KAs4O6I [P6/mmm]
functional: PET-OMat-S (machine-learned potential)
cell volume per atom: 19.9 Å³/atom
measured: volume = 18.45 Å³/atom (diffraction)